Simulation summary

Formula	Symmetry	Theory	Remark	Result	expt.
Cu₄DyIn	F4̄3m	DFT (r2SCAN)	-	electrons per atom (filled shells, In 5p) 2.8; band centre from the Fermi level (filled shells, In 5p) -2.83 eV	-
CrTiV₂	P4/mmm	DFT (r2SCAN)	-	reflectance (450 nm) 53 %; reflectance (550 nm) 52 %; reflectance (633 nm) 48 %; reflectance (650 nm) 48 %	-
ErGdO₂Se	P3m1	r2SCAN shifted to the HSE06 gap	-	refractive index at long wavelengths 2.25; electronic permittivity 5.08; refractive index at 589 nm 2.33; birefringence at long wavelengths 0.040; birefringence at 589 nm 0.042; Abbe number 24	-
(NH₃OH)₂TiF₆·2H₂O	P2₁/c	r2SCAN+U+rVV10	-	shear modulus 11.4 GPa; Young's modulus 30.4 GPa; Poisson ratio 0.33; density 2.14 g/cm³; hydrostatic bulk modulus 25.4 GPa; universal anisotropy index 1.5	-
AgCdCuS₄Si	I4̄	DFT (r2SCAN)	-	gap slope with pressure 51.2 meV/GPa; calculated gap slope with log volume -3.72 eV; calculated least direct gap slope with log volume -3.72 eV; hydrostatic bulk modulus 72.6 GPa	-
Heusler PbPd₂Y	Fm3̄m	DFT (r2SCAN)	metallic, and in good metals electrons carry most of the heat	bulk over shear modulus 4.46; longitudinal sound speed 3.61 km/s; transverse sound speed 1.50 km/s; mean sound speed 1.70 km/s; Debye temperature 186 K; minimum lattice thermal conductivity 0.50 W/(m K)	Debye temperature 198 K (calorimetric, specific heat)
Cr2Fe	P-1	DFT (r2SCAN)	-	nearest neighbours (Cr–Fe) 2.53 Å; nearest neighbours (Cr–Cr) 2.54 Å	-
Br₃LaNPu	C2/m	r2SCAN+rVV10	-	net moment 0.00 μB per atom	-